DFT results

| compound | symmetry | system | functional | remark | result | expt. |
|---|---|---|---|---|---|---|
| Ag-In compound Ag2In | P63/mmc, #194 | - | revPBE | - | atomic volume 21 Å3/atom | - |
| AlGaAs2 | Pmn21 | - | GFN1-xTB (tight binding) | - | bulk modulus 61 GPa | - |
| ScSbSeTe2 | Cm, #8 | - | PBE+D3(BJ) | - | ΔHf -0.7 eV per atom | - |
| GdBS3 | Pna21 | - | PBE+U | - | cell length a 7.304 Å; unit-cell parameter b 6.159 Å; unit-cell edge length c 8.810 Å | - |
| Rb2PdC2 (rubidium palladium carbide) | P-3m1, #164 | ε_biax = +0.75% in the (0001) plane | DFT-PBE | - | atomic volume 28 Å3/atom | unstrained Rb2PdC2 (P-3m1): volume 26.30 Å³/atom (diffraction) |
| PbPSe3 | - | 2D slab | BLYP | - | electron affinity χ 4.3 eV | - |
| cubic BaCl2 | - | - | DFT-PBEsol | doubtful | me* 0.39 mₑ | - |
| WN (tungsten nitride) | P63mc, #186 | - | DFT-PBEsol | - | second-order elastic constant C13 258.3 GPa; second-order elastic constant C33 694.1 GPa; second-order elastic constant C44 59.63 GPa; Poisson's ratio (Voigt–Reuss–Hill average) 0.392; speed of sound (longitudinal, polycrystalline) 5.443 km/s; speed of sound (shear waves, polycrystal) 2.296 km/s | - |
| SnTe (tin telluride) | - | 2D slab | DFT-PBEsol | doubtful: the k-points may have missed a band edge, or a crossing of bands | IP 4.1 eV | - |
| Re | P63/mmc, #194 | - | DFT-r2SCAN | - | density of states within about 0.2 eV of the Fermi energy 0.678 states/eV per atom; mean Fermi velocity ⟨vF⟩ 5.557 10⁵ m/s | - |
| BaSr2Zr3O9 (barium strontium zirconium oxide) | Cmmm, #65 | - | MACE-MPA-0 (machine-learned potential) | without LO-TO splitting | highest optical phonon frequency at Γ 781 cm-1 | - |
| ZnV2O6 (zinc vanadium oxide) | C2, #5 | +1% [001] uniaxial strain | DFT-PBEsol | - | me* 3.24 mₑ | - |
| ZrSiC2 | P3m1 | - | DFT-r2SCAN | doubtful: it includes the strain energy of another functional's geometry | ΔHf -0.2 eV per atom | - |
| PtCo7Ge7Si | Cm, #8 | - | r²SCAN+rVV10 | - | density of states within about 0.4 eV of the Fermi energy 0.502 states/eV per atom | - |
| Ru-Al compound Ru2Al9 | P21/c, #14 | at p = 3 GPa | DFT-PBE | - | distance from Ru to its farthest first-shell neighbor 2.564 Å; dilatation ΔV/V -2.853 % | - |
| Mo3ReS8 (molybdenum rhenium sulfide) | P-6m2, #187 | - | GFN1-xTB (tight binding) | doubtful: it relaxed to a cell whose proportions differ from the given one's by over 8% | bulk modulus 54 GPa | - |
| LiCu3 | I4/mmm | -0.5% biaxial strain in the (110) plane | DFT-PBE | - | density of states within about 0.2 eV of the Fermi energy 0.309 states/eV per atom; mean Fermi velocity ⟨vF⟩ 8.882 10⁵ m/s; strain-induced change in total energy 0.377 meV atom⁻¹; average in-plane normal stress (+ tensile, − compressive) -0.882 GPa | - |
| In4GaP3Sb2 | R3m | -1.5% biaxial strain in the (0001) plane | PET-MAD-S 1.6 (machine-learned potential) | - | atomic volume 28 Å3/atom | - |
| Mn-Au-Al compound Mn2AuAl | Pmmm, #47 | ε_biax = +1.5% in the (001) plane | DFT-PBEsol | - | total magnetic moment per atom 1.5 μB/atom | - |
| Ti2CN | P4/mmm, #123 | ε_biax = +1% in the (001) plane | DFT-PBE | - | atomic volume 10 Å3/atom | - |
| Al4As3Sb | Cm, #8 | ε_biax = +0.5% in the (010) plane | DFT-PBE | - | directionally averaged hole effective mass (harmonic mean) 0.211 mₑ; strain-induced change in total energy 0.485 meV atom⁻¹; average in-plane normal stress (+ tensile, − compressive) 0.649 GPa | - |
| WMo3S8 (tungsten molybdenum sulfide) | P-6m2, #187 | - | PET-OMAD-S+D3(BJ) (machine-learned potential) | - | lowest zone-centre optic mode frequency (negative when imaginary) 25.46 cm-1 | - |
| BaSrIrO4 | I4mm | +2.4% biaxial strain in the (001) plane, other dimensions held | SevenNet-l3i5 (machine-learned potential) | - | strain-induced change in total energy 12.79 meV atom⁻¹; average in-plane normal stress (+ tensile, − compressive) 5.209 GPa | - |
| Sr2TiNbO6 (strontium titanium niobium oxide) | P4/mmm, #123 | at the lattice parameters of Sr2ZrNbO6 | vdW-DF-cx | - | density of states within about 0.2 eV of the Fermi energy 0.241 states/eV per atom | - |